Computed values

crystal  space group  system  functional  remark  result  observed
GdH2  Fm-3m  (111) surface, ending in H over Gd  r2SCAN  -  tensile surface stress averaged over directions 1.0 N/m  -
ordered Ge₀.₃₁₂₅Si₀.₆₈₇₅  P1, #1  (010)-oriented surface, outermost layer Ge, subsurface Si and Ge, from the bulk band edges  HSE06  -  electron affinity 4.06 eV  -
InAl4Sb5  Imm2  interstitial H  HSE06  -  transition level above valence band (+1/-1) 0.58 eV; transition level below conduction band (+1/-1) 1.03 eV  -
melilite-type Sr₂ZnGe₂OS₆  -  neutral zinc monovacancy, Zn-rich limit  r2SCAN  -  change of net moment 0.0 μB  -
ScRuSn  I4/mmm, #139  (103)-oriented surface, outermost layer half a layer of Ru, subsurface Sc  r2SCAN  -  surface energy 1.58 J/m2  -
LaIr₂B₂C  I4/mmm, #139  (112)-oriented surface, outermost layer B, subsurface LaIr₂C  r2SCAN  -  surface energy 1.58 J/m2  -
La₄Zr₃O₁₂  P1, #1  oxygen self-interstitial  r²SCAN with HSE06 band edges  further charges may be stable  transition level above valence band (0/-2) 1.43 eV; transition level below conduction band (0/-2) 4.04 eV  -
chalcopyrite BeSnAs₂  -  arsenic monovacancy  r²SCAN with HSE06 band edges  -  unpaired electrons (charge +1) 0.00; unpaired electrons (charge 0) 1; unpaired electrons (charge -1) 0.00  -
Sr₃CoIrO₆  R-3c, #167  (10-11)-oriented surface, outermost layer O, subsurface SrCo and, on the other side, outermost layer Sr, subsurface O  r2SCAN  -  mean surface energy 1.17 J/m²; mean tensile surface stress averaged over directions 0.3 N/m  -
tetradymite-type Bi₂Te₂Se  R-3m, #166  neutral bismuth monovacancy, Bi-rich limit  r²SCAN+rVV10  ends as Te on Bi's site beside a vacancy of Te  unrelaxed formation energy 2.87 eV  -
rhombohedral yttrium oxide fluoride  -  -  r2SCAN  -  volume 13.1 Å³/atom  volume 13.10 Å³/atom (diffraction)
Hf₅Ge₀.₇₅Sn₂.₂₅  P6₃/mcm, #193  disordered solid solution  r2SCAN  -  mixing energy 15.5 meV/atom; interaction parameter 0.220 eV per shared site; density 11.92 g/cm³; volume above Vegard's law 0.2 %  -